MACE-MPA-0 (machine-learned potential) run on GaAl₃N₃P [P3m1] finished: min. optical phonon freq. at Γ (imag. as negative) = 89.24 cm⁻¹
LDA run on Na₆ZnSe₂S₂ [Cmc2₁] (remark: doubtful: it includes the strain energy of another functional's geometry) finished: mixing energy relative to Na₆ZnSe₄ and Na₆ZnS₄ in the P63mc structure = 1.310 meV per atom
PBE run on Ti3Al [P63/mmc], neutral Ti vacancy, 24-atom cell, Al-rich (remark: doubtful: it includes the strain energy of another functional's geometry) finished: formation energy E_f = 1.8 eV
Stillinger-Weber (force field) run on Hg₂SSe [P3m1] finished: average volume per atom = 27 Å3/atom
mBJ run on In₂Ga₃P₅ [Cm], substitutional Pb on the Ga site (Pb(Ga)) (site 3 of 3), doped with 11.1% lead (remark: doubtful) finished: total spin moment per cell = 0.495 Bohr magnetons, maximum spin magnetic moment on a single atom = 0.053 Bohr magnetons
PBEsol run on Heusler LiPd2Ga [Fm-3m], (110) surface, 4.2 Å film finished: work function φ = 4.2 eV
PBEsol run on MgZnCl4, sheet finished: CBM depth below vacuum = 3.2 eV
PBEsol run on CsI₃ (caesium triiodide) [Pnma] finished: a = 10.83 Å, lattice parameter b = 6.779 Å, c = 10.07 Å; vs measured: a = 11.09, b = 6.86, c = 9.98 Å (diffraction, on the paper's own axes)
PBEsol+D3(BJ) run on B1 magnesium monoxide, (110) face, t_film = 6.0 Å finished: CBM depth below vacuum = 2.5 eV; vs measured: MgO (Fm-3m): electron affinity 1 eV
PBE run on CdZn₂O₃ [P6₃mc], substitutional N on the O site (N(O)) (next to 3 Cd and 1 Zn), 1 out of 18 finished: total spin moment per cell = 1.096 Bohr magnetons, maximum spin magnetic moment on a single atom = 0.444 Bohr magnetons
PBE run on YNiSi₃ [Cmmm], (100) face, t_film = 3.9 Å finished: work function φ = 4.3 eV
PBE run on HgZnSeTe [R3m], (112̄0) face, t_film = 4.4 Å finished: ionization potential (IP) = 5.5 eV
rev-vdW-DF2 run on ScGe₂SbTe₅ [P3m1], neutral Ge-on-Te antisite defect (Ge(Te)) (next to 3 Sc), periodic cell with 36 atoms finished: mean radial shift ⟨Δr⟩ of the defect's first neighbours (negative if inward) = -0.106 Å, largest host-atom relaxation distance = 0.267 Å
RPBE run on MoPtNi [Imm2], (100) surface, 6.7 Å film finished: work function φ = 4.6 eV
PET-MAD-S 1.6 (machine-learned potential) run on NbW₂Mo₂C₅ [P3m1], neutral C vacancy (V(C)) (next to 6 Mo), supercell size: 40 atoms, reference: pure elements finished: formation energy E_f = 1.8 eV
PBEsol run on Suzuki-type Na₆MnCl₈, neutral Na vacancy (V(Na)), supercell size: 30 atoms, reference: pure elements finished: formation energy E_f = 3.2 eV
LDA run on Na₂PtH₆ [Fm3̄m] (remark: doubtful: it includes the strain energy of another functional's geometry) finished: E_form = -0.5 eV/atom
SCAN run on TiZr₂N₃ [P3̄m1], neutral Ti vacancy (V(Ti)), periodic cell with 24 atoms finished: near-Fermi-level density of states (DOS, window half-width ≈ 0.4 eV) = 0.308 states/eV per atom
PET-MAD-S 1.6 (machine-learned potential) run on CV₂ [P3̄m1], neutral H at an interstitial site (Hᵢ), 27-atom supercell at +2.25% equibiaxial strain parallel to (0001), C-rich growth conditions finished: formation energy E_f = -0.3 eV
r2SCAN run on TaAsP, thin (100)-oriented layer, with a thickness of about 12 Å, orientation given in the ordered crystal's own axes finished: work function φ = 4.7 eV
PBEsol run on MgO₂ (magnesium dioxide) [R3̄m], (112̄0) face, t_film = 7.9 Å finished: surface energy σ = 1.5 J/m2
PBE+D3(BJ) run on 3R-tantalum disulphide, two-dimensional crystal, 3-layer finished: energy of cleavage = 0.6 J/m2
r²SCAN+D3(BJ) run on Mo₃NbS₈ [P6̄m2], substitutional P on the S site (P(S)) (site 4 of 4), doped with 4.17% phosphorus finished: a = 3.218 Å, c = 24.29 Å, ⟨d⟩ from the doped site to its 3 NNs = 2.413 Å, change in average atomic volume = -0.481 %
PBE run on CaF₂ (calcium difluoride) [Fm3̄m], (111) face, t_film = 9.4 Å finished: CBM depth below vacuum = 1.3 eV
PBEsol run on YAlO₃ (yttrium monoaluminate) [Imma], neutral O vacancy (V(O)) (5-fold site), periodic cell with 40 atoms finished: theoretical largest Eg near the Fermi energy = 2.580 eV, theoretical ε(lowest unoccupied) − ε(highest occupied) = 1.715 eV
vdW-DF2 run on Na₃Cl₂I [P3̄m1] finished: theoretical minimum direct band gap = 2.881 eV
HSEsol run on GeSi₅ [Imm2], (100) face, H-capped slab of thickness 7.8 Å finished: theoretical energy gap = 1.8 eV
r2SCAN run on InGaPAs [Pmc2₁] finished: largest normal-mode wavenumber at the simulation cell's Brillouin-zone center = 357.3 cm⁻¹
PET-OMat-S+D3(BJ) (machine-learned potential) run on Bi4SeS4Te [Cm] finished: compression modulus = 30 GPa
MACE-MPA-0 (machine-learned potential) run on HfMoN₂ [P6̄m2] (remark: doubtful: it relaxed to a cell whose proportions differ from the given one's by over 8%) finished: shear modulus (VRH average) = 84.21 GPa, Hill Young's modulus EH = 222.8 GPa, stiffness matrix element C11 = 390.1 GPa, stiffness matrix element C12 = 209.7 GPa, stiffness matrix element C13 = 148.5 GPa, stiffness matrix element C33 = 215.8 GPa
PET-OMAD-S (machine-learned potential) run on fluorite-type AuGa₂, (111) face, t_film = 3.5 Å finished: surface energy σ = 0.6 J/m2
optB88-vdW run on AuCuSn₂ [Pnnm], (010) face, t_film = 14.6 Å (remark: doubtful: it includes the strain energy of another functional's geometry) finished: surface energy σ = 0.8 J/m2